Simulation summary

According to vdW-DF2, Cs2CuCl4 (cesium tetrachlorocuprate) [Pnma] has a theoretical Eg (direct) of 0.35 eV.
According to DFT (PBEsol), Na2Ti3O7 (sodium trititanate) [P21/m] has an a-axis lattice constant of 8.551 angstrom and a b lattice parameter of 3.784 angstrom.
According to vdW-DF2, khatyrkite (copper dialuminide) has a modulus of elasticity in shear (isotropic) of 25.7 GPa, an orientation-averaged Young's modulus of 69.1 GPa, an isotropic Poisson ratio ν of 0.347, an elastic constant C11 of 135 GPa, an elastic constant C12 of 49.0 GPa and an elastic constant C13 of 41.0 GPa. Experimentally, CuAl2 (I4/mcm) has a shear modulus of 41.4 GPa (4.2 K, ultrasonic pulse-echo), a Young's modulus of 105 GPa (body-centred tetragonal) and a Poisson's ratio of 0.34.
At the B3LYP level, BaMn2As2 (barium manganese arsenide) [I4/mmm] shows a mean atomic volume of 25.2 Å³ per atom.
According to revPBE+D3, VCl3 (vanadium(III) chloride) [R-3] has a mean atomic volume of 21.5 Å³ per atom. As measured, it has a volume of 22.62 Å³/atom (diffraction).
According to r2SCAN0, hcp holmium has an a-axis lattice constant of 3.591 angstrom and a c of 5.806 angstrom. Measurements on it find a = 3.578 Å (hcp).
At the DFT (PBEsol) level, rock-salt sodium bromide shows a formation energy of -1.56 eV atom⁻¹. In experiments on it, the formation enthalpy is -359.9 kJ/mol (298 K, thermochemical tables).
At the r2SCAN+D4 level, Ta4AlC3 [P63/mmc] shows an a-axis lattice constant of 3.121 angstrom and a c of 24.125 angstrom. Measurements on it find a = 3.08, c = 23.7 Å (MAX phase).
At the DFT (PBEsol) level, NdScO3 [Pnma] shows an a-axis lattice constant of 5.771 angstrom, a b lattice parameter of 7.973 angstrom and a c of 5.545 angstrom. Experiment gives it a = 5.776, b = 8.003, c = 5.576 Å (orthorhombic perovskite, Pnma setting, powder X-ray diffraction, on the paper's own axes).
At the r2SCAN+D3 level, beryl (Be3Al2Si6O18) shows an elastic constant C33 of 291 GPa, an elastic constant C44 of 65.5 GPa and an elastic constant C66 of 90.3 GPa. Experimentally, it has a C33 of 265 GPa (beryl, single crystal, 298 K, sea green beryl), a C44 of 67.7 GPa (beryl) and a C66 of 97.25 GPa (beryl).
According to PBE0, CrC6O6 (hexacarbonylchromium) [Pnma] has a formation energy of -0.70 eV atom⁻¹.
At the SCAN level, CeMoO4Cl [Pc] shows a formation energy of -2.74 eV atom⁻¹.
At the PBE+D3 level, mullite-type Bi2Fe4O9 (remark: D3 may have made this false) shows a mean atomic volume of 13.5 Å³ per atom. When it is measured, the volume is 13.43 Å³/atom (diffraction).
According to vdW-DF2, TeCl4 (tellurium tetrachloride) [C2/c] has an a-axis lattice constant of 17.229 angstrom, a b lattice parameter of 10.719 angstrom, a c of 15.381 angstrom and an angle between the a and c axes of 116.80 degrees.
At the r2SCANh level, chalcopyrite copper indium sulfide [I-42d] (on the r2SCAN structure) shows a theoretical E_gap of 1.02 eV. Experiment gives CuInS2 (I-42d) a band gap of 1.5 eV (chalcopyrite).
According to r2SCAN+rVV10, inverse perovskite lithium barium fluoride has a formation energy of -3.85 eV atom⁻¹.
At the BEEF-vdW level, goslarite (ZnSO4·7H2O) shows a theoretical Eg (direct) of 4.51 eV.
At the optB86b-vdW level, Th3P4-type La3S4 shows a mean atomic volume of 23.4 Å³ per atom. When it is measured, the volume is 23.76 Å³/atom (diffraction).
According to DFT (r2SCAN), zircon-type lutetium phosphate [I41/amd] has a theoretical Eg (direct) of 6.82 eV. Experiment gives it a band gap of 8.27 eV (approximate value).
At the B3LYP level, La3CuGeSe7 [P63] shows a formation energy of -1.62 eV atom⁻¹.
According to an optimally tuned hybrid with spin-orbit coupling, NaYTe4O10 [P42/nbc] (on the r2SCAN structure) has a theoretical E_gap of 5.38 eV.
According to rev-vdW-DF2, RbFeMo2O8 (rubidium iron molybdate) [P-3m1] (remark: without LO-TO splitting) has a highest-frequency Γ mode without LO–TO splitting of 932 cm-1.
At the optB86b-vdW level, Pt2Al3 [P-3m1] shows a formation energy of -0.99 eV atom⁻¹. As measured, it has a formation enthalpy of -475 kJ/mol (quoted from the de Boer and Pretorius compilations).
According to revTPSS, Cs2ZnGe3S8 [P21/c] has a theoretical Eg (direct) of 2.42 eV.
At the B3LYP level, Ba2B10O17 [P-1] (remark: it relaxed far from the starting structure) shows a theoretical E_gap of 7.65 eV.
At the r2SCANh level, alpha-lanthanum sesquisulfide shows a theoretical E_gap of 1.86 eV. As measured, La2S3 (phase not stated) has a band gap of 2.8 eV.
At the optB86b-vdW level, rock-salt PbSe [Fm-3m] shows a formation energy of -0.56 eV atom⁻¹. In experiments on PbSe (Fm-3m), the formation enthalpy is -103.2 kJ/mol, or -0.53472 eV/atom (clausthalite, 298 K).
According to optB88-vdW, Ag8SnSe6 [Pmn21] (remark: it relaxed far from the starting structure) has an a-axis lattice constant of 8.110 angstrom, a b lattice parameter of 7.846 angstrom and a c of 11.086 angstrom. In the lab, Ag8SnSe6 (Pmn21) shows a = 11.07 Å (β', 298 K, on the paper's own axes).
According to MS2, Pb3(B3O7)(NO3) [Pnma] has an a-axis lattice constant of 10.389 angstrom, a b lattice parameter of 8.008 angstrom and a c of 11.091 angstrom. Experiment gives Pb3(B3O7)(NO3) (Pnma) a = 10.348, b = 7.891, c = 11.212 Å (293 K, diffraction, on the paper's own axes).
At the HSEsol level, Ni2SiO4 [Fd-3m] shows a mean atomic volume of 9.1 Å³ per atom. As measured, it has a volume of 9.30 Å³/atom (293 K, diffraction).
At the DFT (r2SCAN) level, TiS3 [P21/m] (remark: the highest of several in any direction) shows a long-wavelength LO phonon frequency ωLO of 573 cm-1.
At the PBE+D3 level, Ti2AlC MAX phase shows an elastic constant C33 of 295 GPa, an elastic constant C44 of 122 GPa and an elastic constant C66 of 128 GPa.